DFT-PBE predicts that NiAuIn2 (P2/m) (-1.5% biaxial strain in the (100) plane) (remark: doubtful) has an energy relative to the unstrained cell of 2.888 meV/atom.
SevenNet-0+D3(BJ) (machine-learned potential) predicts that MgCdTe2 (R3m) has an elastic constant C44 of 7.56 GPa, a Poisson's ratio (Hill average) of 0.394, a longitudinal speed of sound in a polycrystal of 3.237 km/s, a transverse speed of sound in a polycrystal of 1.355 km/s and an elastic Debye temperature of 141.2 K.
PET-OMAD-S+D3(BJ) (machine-learned potential) predicts that Al3PAsSb (P3m1, #156) (+2% uniaxial strain parallel to [11-20]) has a volume of 23.4 Å³/atom.
DFT-PBEsol predicts that PtCrO2 (R-3m) (on the lattice of PtCoO2) has a net moment of 0.73 μB/atom.
DFT-PBE predicts that Nb7MoN8 (Pmm2, #25) (+0.8% (010) biaxial strain) has a lattice constant a of 2.995 Å, a lattice constant b of 11.08 Å, a lattice constant c of 5.186 Å, a density of 8.280 g/cm³, a mean distance to the nearest neighbour of 2.207 Å and a shortest distance from N to its first shell of neighbours of 2.190 Å.
PET-OMat-S+D3(BJ) (machine-learned potential) predicts that Al4Te2SeS (P3m1, #156) has a volume of 26.5 Å³/atom.
DFT (LDA) predicts that copper iron selenide (P3m1, #156) (-1.5% (0001) biaxial strain) has a net moment of 0.88 μB/atom.
PBE+D3(BJ) predicts that NbMo3S4Se4 (Pm, #6) has a volume of 18.8 Å³/atom.
MACE-MPA-0 (machine-learned potential) predicts that silver indium sulfide (R-3m, #166) has an energy of formation of -0.36 eV/atom.
DFT-PBEsol gives Co4ZnGe3 (R3, #146) a density of 9.085 g/cm³, a mean distance to the nearest neighbour of 2.342 Å, a lattice constant a of 6.389 Å, a lattice constant c of 8.051 Å and a mean distance from the Zn site to its 13 nearest neighbours of 2.619 Å.
When ScCuS2 (P3m1) at ambient pressure is measured, the band gap is 2.05 eV (powder, diffuse reflection spectroscopy). r2SCANh predicts that ScCuS2 (P3m1, #156) (at 6 GPa) has a calculated band gap of 1.67 eV.
GW (G₀W₀@PBE) predicts that CsGaF4 (I-4m2) has a calculated band gap of 9.79 eV.